PbCd4S3Se2 in C2/m
functional: r2SCAN
volume: 23 Å³/atom

Hf-Mn-Cu compound Hf5Mn4Cu in P4/mmm
functional: MACE-MPA-0 (machine-learned potential)
volume: 16 Å³/atom

MgHf3N4 (magnesium hafnium nitride) in I4/mmm
functional: N12
volume: 11 Å³/atom

2H-copper aluminum oxide, (10-10) biaxial strain, ε = +1.5%
functional: AM05
volume: 10 Å³/atom
lab value: unstrained CuAlO2 (P63/mmc): volume 9.99 Å³/atom (diffraction)